Benchmark for FeNbO4 (C2/m)

### Volume
| source | value | notes |
|---|---|---|
| experiment | 12.11 Å³/atom | diffraction |
| r²SCAN+U+rVV10 | 12.72 Å³/atom | calculated |
| r²SCAN | 12.73 Å³/atom | calculated |
| r²SCAN+U | 12.81 Å³/atom | calculated |
| r²SCAN+rVV10 | 12.65 Å³/atom | calculated |
| HSE06 | 12.67 Å³/atom | calculated |
| PBE | 13 Å³/atom | calculated |